DFT results

In the lab, SrAl4O7 (C2/c) shows an optical gap of 5.11 eV (powder, doped with 15% Dy3+, combustion synthesis, UV absorption). When a phosphorus substitutional on aluminum (P_Al) (site 2 of 2) in SrAl4O7 (strontium dialuminate) [C2/c, No. 15] (1-in-16 replacement) is calculated with DD-RSH-CAM, the theoretical widest gap near the Fermi level is 6.035 eV and the theoretical gap between filled and empty levels is 6.035 eV. When the NbCoAl (010) surface [Pnma, No. 62] (3.9 Å thin film) is calculated with MS0, the theoretical band gap is 0.00 eV. Measurements on AgCNS (C2/c) find a band gap of 3.4 eV (powder, nanostructure, diffuse reflectance). We ran DD-r2SCANH on an iron substitutional on silver (Fe_Ag) in orthorhombic AgCNS [Pnnm, No. 58] (1-in-8 replacement) and found that its theoretical widest gap near the Fermi level is 3.216 eV, its theoretical gap between filled and empty levels is 3.216 eV, its net spin moment of the cell is 3 μB and its largest spin moment on one atom is 2.562 μB. When a bromine substitutional on selenium (Br_Se) (site 3 of 5) in TiSn4S5Se5 [P3m1, No. 156] (1-in-15 replacement) is calculated with r2SCAN+D3(BJ), the theoretical gap between filled and empty levels is 0.000 eV and the theoretical widest gap near the Fermi level is 0.339 eV. We ran WC on the Hf6CN5 (010) surface [Cmmm, No. 65] (13.6 Å thin film) and found that its density of states within about 0.2 eV of the Fermi level is 0.261 states/eV per atom. When a neutral Ta vacancy (6-fold site) in HfTa3C2 [P63/mmc] (48-atom cell, from the pure elements) is calculated with hybrid DFT (HSE06) (remark: doubtful: it includes the strain energy of another functional's geometry), the formation energy is 5.52 eV. When Sc2In2GaN5 [R-3m, No. 166] is calculated with hybrid DFT (HSE06), the theoretical widest gap near the Fermi level is 2.815 eV and the theoretical gap between filled and empty levels is 2.815 eV. We ran hybrid DFT (HSE06) on a bromine substitutional on oxygen (Br_O) in MgAl2O4 (magnesium aluminate) [I4_1/amd, No. 141] (1-in-16 replacement) and found that its theoretical widest gap near the Fermi level is 5.641 eV and its theoretical gap between filled and empty levels is 0.000 eV. We ran DFT (PBEsol) on a vanadium substitutional on tantalum (15-fold site) in Ta4Cr3 [Cmmm, No. 65] (1-in-16 replacement) and found that its density of states within about 0.4 eV of the Fermi level is 0.880 states/eV per atom. We ran DFT (r2SCAN) on Cr substituting for Al in beta1-Cu3Al [Fm-3m] (1 in 8) and found that its lattice constant a is 5.790 Å, its mean distance from the doped site to its 8 nearest neighbours is 2.550 Å and its change in volume per atom is 0.432 %. We ran hybrid DFT (HSE06) on TaTiV2Si2 [P4mm, No. 99] and found that its density of states within about 0.4 eV of the Fermi level is 0.312 states/eV per atom. We ran DFT (PBEsol) on Na8SbSe7 [P-6m2, No. 187] (dopants close together) (remark: doubtful) and found that its interaction energy of the pair (negative for attraction) is -0.070 eV. We ran DFT-LDA on the RhPt4 (10-11) surface [R-3m, No. 166] (7.1 Å thin film) and found that its work function is 5.74 eV. When the BaCu2Si (100) surface [Pmmn, No. 59] (8.3 Å thin film) is calculated with PET-OMat-S (machine-learned potential), the surface energy is 0.73 J/m². We ran optPBE-vdW on the AuAlS2 (110) surface [P2/c, No. 13] (12.6 Å thin film) (remark: doubtful: it includes the strain energy of another functional's geometry) and found that its surface energy is 0.70 J/m². We ran r2SCAN+SOC on hafnium lead carbide MAX phase and found that its density of states within about 0.4 eV of the Fermi level is 0.362 states/eV per atom. When a manganese substitutional on cobalt (Mn_Co) in K2AuCoO4 [Pm, No. 6] (1-in-4 replacement) is calculated with hybrid DFT (HSE06), the lattice constant a is 5.728 Å, the lattice constant b is 4.398 Å, the lattice constant c is 11.93 Å, the mean distance from the doped site to its 4 nearest neighbours is 1.876 Å and the change in volume per atom is -0.061 %. We ran HISS on the (100) surface of ZnTa2O6 [Imm2] (8.4 Å film) and found that its ionization energy is 8.54 eV. We ran HSE06+D3 on an atomically thin sheet of TiP2O6F2 [P-3m1, No. 164] (2L) and found that its mean distance to the nearest neighbour is 1.546 Å, its height between the outermost atoms is 12.27 Å and its mean spacing of the layers is 6.143 Å. We ran DFT (r2SCAN) on a neutral germanium vacancy defect (v_Ge) (4-fold site) in NiNbGe2 [P4/nmm, No. 129] (32 atoms per supercell) (remark: doubtful) and found that its net spin moment of the cell is 2.691 μB. When F substituting for O (next to 1 Bi) in La6BiO12 [R-3] (1 in 24) is calculated with DFT (r2SCAN), the substitution energy is -3.48 eV. When the (100) surface of Ca2CdSb2 [Cmc21] (9.2 Å film) is calculated with PET-MAD-S 1.6+D3(BJ) (machine-learned potential), the surface energy is 1.03 J/m². When As substituting for Cu in chalcopyrite CuAlS2 [I-42d] (1 in 10) is calculated with r2SCAN+D3(BJ)-ATM, the substitution energy is 3.19 eV. When the pseudo-scheelite CsO4I (001) surface (7.2 Å thin film) is calculated with r2SCAN+rVV10, the theoretical band gap is 3.46 eV. When Mn3Fe2Ge3 [Fmmm] is calculated with rVV10, the magnetic moment is 0.40 μB per atom. We ran hybrid DFT (HSE06) on CaAlSiH [P3m1, No. 156] and found that its volume is 17.4 Å³ per atom. When NiAu [P4/nmm, No. 129] is calculated with r2SCAN+rVV10, the density of states within about 0.2 eV of the Fermi level is 0.724 states/eV per atom, the mean Fermi velocity is 3.803 10⁵ m/s, the spin polarisation near the Fermi level is -56.11 %, the largest spin moment on one atom is 0.730 μB and the orbital moment of the most magnetic element is 0.065 μB. We ran MACE-MPA-0+D3(BJ) (machine-learned potential) on MgZn2HgTe4 [I-4, No. 82] and found that its bulk modulus is 46 GPa. We ran DFT (PBEsol) on a neutral germanium vacancy defect (v_Ge) (site 1 of 6) in SnGe [P3m1, No. 156] (36 atoms per supercell) and found that its density of states within about 0.4 eV of the Fermi level is 0.270 states/eV per atom. We ran sX-LDA on a neutral V vacancy in SbVO4 [I41md] (24-atom cell) and found that its theoretical gap between filled and empty levels is 2.257 eV, its net spin moment of the cell is 3 μB and its largest spin moment on one atom is 1.285 μB. We ran DFT (r2SCAN) on a neutral native calcium interstitial (Ca_i) in Ca3MgIn12 [P4/mmm, No. 123] (32 atoms per supercell) and found that its density of states within about 0.4 eV of the Fermi level is 0.428 states/eV per atom. When the CaZn3Ga (100) surface [I4mm, No. 107] (8.3 Å thin film) is calculated with DFT (PBEsol), the density of states within about 0.2 eV of the Fermi level is 0.391 states/eV per atom.